We ran HISS on Ca2Pt4Zn3Sn in P-4m2 and found that its N(E) within ~0.4 eV of E_F is 0.295 states/eV per atom.
We ran r2SCAN+SOC on an In atom occupying an Ag lattice site (InAg) in Pt9AgCu2 in P4/mmm (1/4 substitution) and found that its N(E) within ~0.4 eV of E_F is 0.829 states/eV per atom.
When a Hf atom occupying a Pt lattice site (HfPt) in damiaoite (PtIn2) (1/8 substitution) is calculated with GGA-PBEsol, the N(E) within ~0.4 eV of E_F is 0.434 states/eV per atom.
We ran HSE on Ti5Si4 in P41212 and found that its N(E) within ~0.4 eV of E_F is 0.443 states/eV per atom.
We ran r2SCAN+D3(BJ) on a N atom occupying an O lattice site (N_{O}) (site 1 of 3) in Sr3V2O5H2 in Immm (x_N = 5%) (remark: not the ground state) and found that its N(E) within ~0.4 eV of E_F is 0.163 states/eV per atom, its spin polarization near E_F is 98.85 %, its total spin moment per cell is 15 μB and its largest local magnetic moment (spin contribution) is 1.459 μB.
We ran SCAN on a neutral Ge vacancy (VGe) (site 6 of 6) in Sn4Ge3 in P1 (28-atom supercell) and found that its N(E) within ~0.4 eV of E_F is 0.286 states/eV per atom.
We ran r²SCAN on Cu4Zn2SnPbS8 in Pm and found that its N(E) within ~0.4 eV of E_F is 0.234 states/eV per atom and its formation energy referenced to the Pmn21 phases of Cu2ZnSnS4 and Cu2ZnPbS4 is 1.016 meV/atom.
When neutral interstitial Ag (Ag_{i}) in Sr3NiAg in P-1 (30-atom supercell) is calculated with r2SCAN+rVV10, the N(E) within ~0.4 eV of E_F is 0.784 states/eV per atom.
When a neutral Cr-on-Ta antisite (CrTa) (site 2 of 3) in Ta3Nb2CrC6 in P3m1 (48-atom supercell) is calculated with HSE12, the N(E) within ~0.4 eV of E_F is 0.213 states/eV per atom, the spin polarization near E_F is -8.07 %, the total spin moment per cell is 13 μB and the largest local magnetic moment (spin contribution) is 2.640 μB.
We ran optPBE-vdW on Y3NiGa3Sn2 in P31m and found that its N(E) within ~0.4 eV of E_F is 0.472 states/eV per atom.
We ran HISS on YAg9Bi2 in C2/m and found that its N(E) within ~0.4 eV of E_F is 0.363 states/eV per atom.
We ran TASK on SrMg6La5 in C2/m and found that its N(E) within ~0.4 eV of E_F is 0.906 states/eV per atom.
We ran rev-vdW-DF2 on an As atom occupying a Ge lattice site (AsGe) (site 7 of 7) in Pt5Ni3Ge7Si in Pm (1/21 substitution) and found that its N(E) within ~0.4 eV of E_F is 0.332 states/eV per atom.
We ran GGA-PBEsol on a Rb atom occupying a Ba lattice site (RbBa) in Ba2MgPd4In3 in C222 (1/6 substitution) and found that its N(E) within ~0.4 eV of E_F is 0.512 states/eV per atom.
We ran HISS on a neutral Au vacancy in InAuAs2 in C2/m (36-atom cell) and found that its N(E) within ~0.4 eV of E_F is 0.220 states/eV per atom.
When neutral interstitial Ag (Ag_{i}) in Ba2MgAg3Zn4 in P-4m2 (30-atom supercell) is calculated with optB88-vdW, the N(E) within ~0.4 eV of E_F is 0.543 states/eV per atom.
We ran SCAN+rVV10 on SrTaNiAs2 in F222 and found that its N(E) within ~0.4 eV of E_F is 0.639 states/eV per atom.
We ran GGA-PBEsol on CaCo2BP in I4mm and found that its N(E) within ~0.4 eV of E_F is 0.439 states/eV per atom.
We ran GGA-PBEsol on a Li atom occupying a Ni lattice site (LiNi) in RuPtNi2Si8 in P-1 (1/6 substitution) and found that its N(E) within ~0.4 eV of E_F is 0.284 states/eV per atom.
When HfNbTi2O8 in Pmm2 is calculated with v2-sregTM, the N(E) within ~0.4 eV of E_F is 0.451 states/eV per atom.
We ran r²SCAN on an In atom occupying a Ge lattice site (InGe) in L12 Ni3Ge in Pm-3m (1/8 substitution) and found that its N(E) within ~0.4 eV of E_F is 0.722 states/eV per atom.
When a neutral Ta-on-W antisite (TaW) (site 2 of 2) in Ti2TaW2N5 in P3m1 (40-atom supercell) is calculated with r2SCAN+SOC, the N(E) within ~0.4 eV of E_F is 0.400 states/eV per atom.
We ran BEEF-vdW on Nb6Mo5Mn in Immm and found that its N(E) within ~0.4 eV of E_F is 0.706 states/eV per atom.
We ran GGA-PBEsol on Nb substituting for Ta in TaW7 in P4/mmm (1 in 4) and found that its N(E) within ~0.4 eV of E_F is 0.408 states/eV per atom.
We ran r2SCAN+rVV10 on Ta2RuCo3Ni2 in Cmmm and found that its N(E) within ~0.4 eV of E_F is 0.474 states/eV per atom, its spin polarization near E_F is -53.09 %, its largest local magnetic moment (spin contribution) is 1.122 μB and its formation energy referenced to the Cmmm phases of Ta2RuCo5 and Ta2RuNi5 is -44.62 meV/atom.
We ran TM on Sb substituting for Ag in hcp Ag in P63/mmc (2.08% Sb) and found that its N(E) within ~0.4 eV of E_F is 0.276 states/eV per atom.
When an I atom occupying a Te lattice site (ITe) (next to 3 Mo) in TiMoSe2Te2 in P3m1 (x_I = 25%) is calculated with rev-vdW-DF2, the N(E) within ~0.4 eV of E_F is 0.686 states/eV per atom.
We ran HSE on a Zr atom occupying a Ta lattice site (ZrTa) (site 2 of 3) in TiTa5Al2C4 in P-3m1 (1/20 substitution) and found that its N(E) within ~0.4 eV of E_F is 0.226 states/eV per atom.
We ran r²SCAN on Hf3NbS8 in P-3m1 and found that its N(E) within ~0.4 eV of E_F is 0.203 states/eV per atom.
When Co in Fm-3m is calculated with r²SCAN, the N(E) within ~0.4 eV of E_F is 0.756 states/eV per atom, the spin polarization near E_F is -62.51 % and the largest local magnetic moment (spin contribution) is 1.851 μB. When Co (cubic close-packed (fcc), nanocrystalline, Fm-3m) is measured, the ordered moment is 1.8 μB (film, 21.6 nm, for Co, 300 K, SQUID magnetometry).
When a F atom occupying a C lattice site (FC) (next to 2 Hf and 4 Ta) in HfTa4C5 in I4/m (1/15 substitution) is calculated with WC, the N(E) within ~0.4 eV of E_F is 0.328 states/eV per atom.
We ran GGA-PBEsol on Pd4Se in P-421c and found that its N(E) within ~0.4 eV of E_F is 0.536 states/eV per atom.